With r2SCAN+U+rVV10, we obtain for Co<sub>5</sub>MgMnO<sub>12</sub> [#1] a mean Bader charge on magnesium atoms of 1.77 e, a mean Bader charge on cobalt atoms of 1.60 e, a mean Bader charge on manganese atoms of 1.99 e and a mean Bader charge on oxygen atoms of -0.98 e.
Calculations on Si<sub>3</sub>Y [#63] with r²SCAN yield an average volume per atom of 19.0 Å^3/atom.
With r²SCAN, we obtain for La<sub>6</sub>N<sub>5</sub> [#12] a shortest La–N bond length of 2.47 Å.
With r²SCAN, we obtain for ClLiNa<sub>2</sub>O [#123] an average volume per atom of 15.5 Å^3/atom.
With r²SCAN, we obtain for NbPt6In [P4/mmm] an absorption cross section per unit volume of a small sphere in water from 400 to 700 nm of 7.8 μm²/μm³ and an absorption cross section per unit volume of a small sphere in water from 700 to 1350 nm of 2.3 μm²/μm³.
With r²SCAN, we obtain for AuSn [#139] an average volume per atom of 23.5 Å^3/atom. When AuSn (P63/mmc) is measured, the volume is 22.35 Å³/atom (diffraction).
Calculations on Br<sub>2</sub>Cs<sub>5</sub>NbS<sub>4</sub> [#38] with r2SCAN with spin–orbit coupling yield a spin splitting of the valence band of 3 meV and a conduction-band spin splitting Δ<sub>c</sub> of 0.00 meV.
With r²SCAN, we obtain for AgIn<sub>6</sub>Sc<sub>5</sub> [#71] an electric field gradient (EFG) V<sub>zz</sub> at silver nuclei of -3.54 ×10²¹ V/m² and an electric field gradient asymmetry η at the silver nucleus of 0.06.
Calculations on Ba2FeInO5 [Imma] with r2SCAN+U yield an electric field gradient (EFG) V<sub>zz</sub> at barium nuclei of 10.2 ×10²¹ V/m², an electric field gradient asymmetry η at the barium nucleus of 0.73, an abs(C<sub>Q</sub>) for Ba of 58.2 MHz, a highest-frequency Ba NQR line of 31.6 MHz, an electric field gradient (EFG) V<sub>zz</sub> at iron nuclei of -8.07 ×10²¹ V/m² and an electric field gradient asymmetry η at the iron nucleus of 0.09.
With r2SCAN+rVV10, we obtain for FIn<sub>3</sub>Ir [#65] a fluorine 2p occupation number per atom of 5.6 and an occupied F 2p band centre relative to E<sub>F</sub> of -4.66 eV.
Calculations on AgCl<sub>6</sub>CsY [#5] with r2SCAN+rVV10 shifted to the HSE06 gap yield a long-wavelength limit of the optical refractive index n<sub>∞</sub> of 1.77, an electronic dielectric constant of 3.13, an index of refraction at 589 nm of 1.80, a long-wavelength birefringence of 0.201, an optical birefringence at 589 nm of 0.475 and a direct absorption edge (α = 1 μm⁻¹) of 1.73 eV.
Calculations on CuGaRhTi [#216] with r²SCAN yield a titanium 3d density of states at the Fermi energy per eV per titanium atom of 1.54, a rhodium 4d density of states at the Fermi energy per eV per rhodium atom of 0.48, a copper 3d density of states at the Fermi energy per eV per copper atom of 0.31, a gallium 4s density of states at the Fermi energy per eV per gallium atom of 0.032 and a gallium 4p density of states at the Fermi energy per eV per gallium atom of 0.45.